First-principles data

With DFT (r2SCAN), we obtain for Hf10PbSi (space group C2/m) a formation energy from the elements of -0.09 eV per atom.

With DFT (r2SCAN), we obtain for YSc3O6 (space group R-3) a direction-averaged optical dielectric constant of 4.034, an isotropically averaged refractive index n(λ → ∞) of 2.009 and a Δn (n_e − n_o) of -0.121.

Calculations on Ni2SnSb (space group P-6m2, no. 187) with vdW-DF3-opt2 yield a density of states within about 0.2 eV of the Fermi energy of 0.497 states/eV per atom and a mean Fermi speed of 6.484 10⁵ m/s.

Calculations on V5In (space group Cmmm) (on the lattice of V5Al) with DFT (r2SCAN) yield a ρ(300 K) of 46.1 μΩ cm.

With DFT (r2SCAN), we obtain for ZrCuIn (space group P63mc, no. 186) a ρ of 7.852 g/cc, a mean nearest-neighbour (NN) spacing of 2.681 angstrom, a lattice parameter a of 4.411 angstrom, a c-axis lattice parameter of 6.768 angstrom and a mean Zr-site bond distance (CN = 14) of 3.118 angstrom.

Calculations on W2Al2S5O3 (space group P1) with AM05 yield a cell volume per atom of 15.6 A^3/atom.

With PBEsol+DMFT, we obtain for NbIr2 (space group I4/mmm, no. 139) a computed band-gap energy of 0.00 eV.

Calculations on YNiB2 (space group Amm2, no. 38) (+1.5% [100] uniaxial strain) with r2SCAN+rVV10 yield a cell volume per atom of 13.7 A^3/atom.

With HISS, we obtain for ordered PbSn0.5Si0.5As2 (space group I-4, no. 82) a m_e* of 0.31 mₑ.

Calculations on Cu3Al5 (space group Pmm2, no. 25) with DFT (r2SCAN) yield a density of states within about 0.2 eV of the Fermi energy of 0.315 states/eV per atom.

With hybrid DFT (HSE06), we obtain for Si5C (space group P3m1, no. 156) a cell volume per atom of 16.7 A^3/atom.

With r2SCAN+SOC, we obtain for Zr2NbSi2 (space group P4/mbm) (remark: doubtful: it includes the strain energy of another functional's geometry) a formation energy from the elements of -0.91 eV per atom.

Calculations on thortveitite (scandium disilicate) (space group C2/m, no. 12) (-0.5% [001] uniaxial strain) with DFT-PBEsol yield a low-frequency dielectric constant of 10.5.

With DFT-PBEsol, we obtain for Fr5CuO2Te (space group P4/mmm) (-2% biaxial strain in the (110) plane) a cell volume per atom of 37.6 A^3/atom.

With r2SCAN+D3(BJ), we obtain for ordered HfSe1.5Te0.5 (space group P3m1, no. 156) (-1.5% [1-100] uniaxial strain) a lattice parameter a of 3.761 angstrom, a c-axis lattice parameter of 12.78 angstrom, a ρ of 7.587 g/cc, a mean nearest-neighbour (NN) spacing of 2.690 angstrom, a minimum first-shell distance around Te of 2.859 angstrom and a distance from Te to its farthest first-shell neighbor of 2.875 angstrom.

With PET-MAD-S 1.6 (machine-learned potential), we obtain for Zr4Ga2CN (space group P-3m1, no. 164) (remark: without LO-TO splitting) a highest phonon wavenumber at q = 0 (without LO–TO splitting) of 570 cm^-1.

Calculations on HfPtNiCu (space group Pmmm, no. 47) with DFT (r2SCAN) yield a cell volume per atom of 14.4 A^3/atom.

With PBEsol+DMFT, we obtain for La2Cr2O3S2 (space group I4/mmm, no. 139) (remark: not the ground state) a largest paramagnetic-state d-shell local moment at long times of 3.815 μ_B and a largest instantaneous d-electron local moment of 3.885 μ_B.

With vdW-DF3-opt1, we obtain for PbGe2Si2 (space group R3m, no. 160) a density of states within about 0.2 eV of the Fermi energy of 0.086 states/eV per atom.

Calculations on GaAlNAs (space group P2221, no. 17) with rSCAN (remark: doubtful: the average over energy may be far from the value at the Fermi level itself, and can even change the other way) yield a density of states within about 0.2 eV of the Fermi energy of 0.148 states/eV per atom.

Calculations on Ag2Zn (space group Fmmm) with optB88-vdW yield a density of states within about 0.2 eV of the Fermi energy of 0.280 states/eV per atom and a mean Fermi speed of 11.52 10⁵ m/s.

With MGGAC, we obtain for YBi3S4Se2 (space group Pm) a harmonic average of the effective mass of holes over crystal directions of 0.563 mₑ.

With evGW@r2SCAN, we obtain for ordered Ga0.25Al0.75N (space group R3m, no. 160) (-1% isotropic strain within the (0001) plane) a computed band-gap energy of 4.53 eV. In the lab, Ga0.25Al0.75N (alloy, wurtzite, P63mc) shows a band gap of 5.25 eV (film, 300 K, deep-UV photoluminescence).

Calculations on HfTiCoNi (space group Amm2, no. 38) with r2SCAN+rVV10 yield a density of states within about 0.2 eV of the Fermi energy of 0.792 states/eV per atom and a mean Fermi speed of 2.650 10⁵ m/s.